DFT results

Q: What does rSCAN give for wurtzite AlSb (+2% biaxial strain in the (10-10) plane, other dimensions held)?
A: The calculated E_g^dir is 1.204 eV.
As measured, unstrained AlSb (phase not stated) has a smallest direct gap of 2.3 eV (298 K, at zone centre).

Q: What does PBE0 give for HfSnO4 (space group P-4m2, tetragonal)?
A: The calculated E_g^dir is 4.389 eV.

Q: What does DFT-PBE give for wurtzite BP (-2% biaxial strain in the (0001) plane)?
A: The calculated E_g^dir is 2.818 eV.
As measured, BP (F-43m) has a smallest direct gap of 4.25 eV (film, photo- and electroreflectance).

Q: What does HSE06@PBE give for Mg3Zn2Cd3Te8 (space group Pm, monoclinic)?
A: The calculated E_g^dir is 1.896 eV.

Q: What does DFT-HSE06 give for PbMgSSe (space group P-6m2, hexagonal)?
A: The calculated E_g^dir is 2.305 eV.

Task: estimate the DFT-HSE06 result for HfTiO4 (space group I-4m2, tetragonal).
Answer: calculated E_g^dir 3.984 eV

Q: What does rev-vdW-DF2 give for AsF5 (space group I4/m, tetragonal) (+0.5% biaxial strain in the (001) plane)?
A: The calculated E_g^dir is 3.510 eV.

Q: What does DFT-r2SCAN give for K3Cl2I (space group P-6m2)?
A: The calculated E_g^dir is 4.076 eV.

Q: What does DFT-PBE give for a sheet of SnSe2 (-1.2% biaxial strain in its plane)?
A: The calculated E_g^dir is 1.094 eV.

Q: What does HSE06@PBE give for rhombohedral MoS2 (at 4 GPa)?
A: The calculated E_g^dir is 2.443 eV.

Q: What does HSE06@PBE give for Ga3Al2P2As3 (space group Imm2, orthorhombic)?
A: The calculated E_g^dir is 2.019 eV.

Q: What does DFT-PBEsol give for GeTi3O8 (space group Immm, orthorhombic)?
A: The calculated E_g^dir is 1.383 eV.

Task: estimate the HSE06@PBE result for In2GaAlN4 (space group Pm) (-2% uniaxial strain along [001]).
Answer: calculated E_g^dir 1.669 eV

Task: estimate the HSE06@PBE result for alpha-CsSnI3 (space group Pm-3m, cubic) (+1.2% uniaxial strain along [111]).
Answer: calculated E_g^dir 0.832 eV

Q: What does PBE0@PBE give for La2LuAlO6 (space group C2/m, monoclinic) (-2.4% uniaxial strain along [010])?
A: The calculated E_g^dir is 6.879 eV.

Q: What does GW (G0W0 from PBE) give for diamond cubic Si?
A: The calculated E_g^dir is 3.166 eV.
Experiment gives it a smallest direct gap of 3.4 eV (300 K).

Task: estimate the HSE06@PBE result for KLiNb2O6 (space group R3m, rhombohedral) (+1.6% biaxial strain in the (0001) plane, other dimensions held).
Answer: calculated E_g^dir 3.918 eV

Q: What does HSE06@PBE give for GaAlAsSb (space group R3m, rhombohedral) (+1% biaxial strain in the (10-10) plane)?
A: The calculated E_g^dir is 0.897 eV.

Task: estimate the GW (G0W0 from PBE) result for BN (space group Fmm2, orthorhombic) (-1.2% biaxial strain in the (010) plane).
Answer: calculated E_g^dir 6.344 eV
Experiment gives BN (hexagonal (layered), P63/mmc) a smallest direct gap of 6.42 eV (film, 300 K, photocurrent excitation spectroscopy).

Q: What does GFN1-xTB (tight binding) give for WMo3Se8 (space group Pmm2, orthorhombic) (-1.5% biaxial strain in the (010) plane) (remark: doubtful: it relaxed to a cell whose proportions differ from the given one's by over 8%)?
A: The calculated E_g^dir is 1.225 eV.

Q: What does PBE+D3 give for MgCl2 (space group P42/mnm) (+1% biaxial strain in the (001) plane)?
A: The calculated E_g^dir is 4.114 eV.
As measured, unstrained MgCl2 (R-3m) has a band gap of 9.2 eV.

Q: What does DFT-r2SCAN give for cubic double perovskite Ba2YNbO6?
A: The calculated E_g^dir is 3.524 eV.
When Ba2YNbO6 (Fm-3m) is measured, the band gap is 3.8 eV (powder, diffuse reflectance).

Task: estimate the PBE0@PBE result for PHF2 (space group P212121).
Answer: calculated E_g^dir 4.964 eV

Task: estimate the DFT-PBEsol result for SnSiO4 (space group Pnc2, orthorhombic) (+3.38% shear strain between [001] and [010]).
Answer: calculated E_g^dir 2.151 eV